When B8Hf3Ta (space group P6/mmm) is calculated with PBEsol, the bulk elastic modulus is 279 GPa. When GaAlO3 (space group R3m) (+1% biaxial strain in the (0001) plane) is calculated with LDA (remark: doubtful: it relaxed to a cell whose proportions differ from the given one's by over 8%), the electron effective mass is 0.31 m₀. Experimentally, Sn (alpha-Sn, diamond structure, Fd-3m) has a highest zone-centre phonon of 197 cm⁻¹ (film, Raman spectroscopy). When α-tin ((001)-plane biaxial strain: +3%) is calculated with r2SCAN (remark: without LO-TO splitting), the ω_max(Γ) is 180 cm-1. Experiment gives Zn (P63/mmc) a plasma energy of 10 eV. When hcp Zn (space group P63/mmc) is calculated with PBE, the Fermi velocity averaged over the Fermi surface is 14.17 10⁵ m/s, the ħω_p (directional average) is 9.113 eV, the ab-plane unscreened plasma frequency is 8.011 eV, the c-axis Drude plasma frequency is 10.99 eV, the ⟨ρλ⟩ (orientational average) is 9.499 10⁻¹⁶ Ω m² and the basal-plane resistivity scaling figure of merit (ρ_0λ) is 11.67 10⁻¹⁶ Ω m². Experiment gives Tl (P63/mmc) a shear modulus of 2.71 GPa, a Young's modulus of 7.9 GPa, a C11 of 40.8 GPa (single crystal, 300 K, ultrasonic pulse-echo) and a C12 of 35.4 GPa (single crystal, 300 K, ultrasonic pulse-echo). We ran PBEsol on alpha-thallium and found that its electronic density of states near the Fermi level (within about 0.2 eV) is 0.410 states/eV per atom, its Fermi velocity averaged over the Fermi surface is 11.62 10⁵ m/s, its Voigt–Reuss–Hill shear modulus is 5.88 GPa, its VRH Young's modulus is 16.71 GPa, its elastic tensor component C11 is 38.86 GPa and its elastic tensor component C12 is 34.07 GPa. In experiments on unstrained Ta (Im-3m), the volume is 18.01 Å³/atom (diffraction). We ran PBE on bcc tantalum ((001)-plane biaxial strain: +1.5%) and found that its atomic volume is 18.5 Å3/atom. We ran PET-MAD-S 1.6 (machine-learned potential) on GeTaW (space group P3m1) and found that its frequency of the lowest Γ-point optical mode (negative values denote imaginary frequencies) is 84.86 cm-1. When AgPt2Ti (space group P-6m2) is calculated with LDA, the electronic density of states near the Fermi level (within about 0.2 eV) is 0.763 states/eV per atom and the Fermi velocity averaged over the Fermi surface is 4.623 10⁵ m/s.